| Formula | Symmetry | System | Functional | Volume per atom [A^3/atom] | experiment |
|---|---|---|---|---|---|
| monoclinic B4Nb3W | Cm | - | MS-PBEl | 11 | - |
| monoclinic As2BiCd2SbSn2 | C2 | under uniaxial strain of +2.4% in the [100] direction | PBE0 | 32 | - |
| hexagonal MoN2 | P-6m2 | - | DFT (r2SCAN) | 9 | - |
| rhombohedral N2NbY | R-3m | - | DFT (PBEsol) | 12 | - |
| orthorhombic GaInTe3 | Cmc21 | under uniaxial strain of +4.5% in the [100] direction | HSE06+D3(BJ) | 31 | - |
| tetragonal Ag2BaF2SrTe2 | P4mm | - | r2SCAN-L | 24 | - |
| orthorhombic Al3Ni5 | Cmmm | under biaxial strain of +2% in the (010) plane | EAM (force field) | 11 | - |
| 2H-S2Ta | P63/mmc | under biaxial strain of -3% in the (0001) plane | HSE06+D3(BJ) | 17 | unstrained S2Ta (P63/mmc): volume 19.18 Å³/atom (diffraction) |
| trigonal ClSbSe | P3m1 | - | DFT (LDA) | 26 | - |
| orthorhombic SiTi | Cmcm | - | CHGNet 0.3.0 (machine-learned potential) | 15 | - |
| cubic CoHfMnRh | F-43m | - | DFT (PBEsol) | 14 | - |
| CaMg3Rh4N4 | I-42m | - | AM05 | 14 | - |
| Rh4Cu | I4/m | - | DFT (r2SCAN) | 13 | - |
| orthorhombic AuPd3W2 | Pmm2 | under uniaxial strain of +0.8% in the [001] direction | DFT (PBEsol) | 15 | - |
| tetragonal AuGaLa4 | P4/mmm | - | SG4 | 28 | - |
| rhombohedral Te | R-3 | external pressure of 1.5 GPa | DFT (LDA) | 31 | Te (P3121) at ambient pressure: volume 33.94 Å³/atom (diffraction) |
| rhombohedral AlIn3N3Sb | R3m | - | AM05 | 18 | - |
| InAlP2 | P-4m2 | +3% biaxial strain in the (001) plane | AM05 | 23 | - |
| tetragonal CoNdSi3 | I4mm | - | DFT (r2SCAN) | 16 | - |
| CoGe2I6 | C2/m | - | r2SCAN+rVV10 | 34 | - |
| monoclinic AlBN2 | Pm | under uniaxial strain of +1% in the [100] direction | DFT (LDA) | 9 | - |
| hexagonal CuS | P63mc | under biaxial strain of -1.2% in the (0001) plane | PET-OMat-S (machine-learned potential) | 17 | unstrained CuS (P63/mmc): volume 16.97 Å³/atom (diffraction) |
| orthorhombic Bi2Cd3In2Mg | Fmmm | - | hybrid DFT (HSE06) | 26 | - |
| Ta2W | P4/nmm | - | GAM | 17 | - |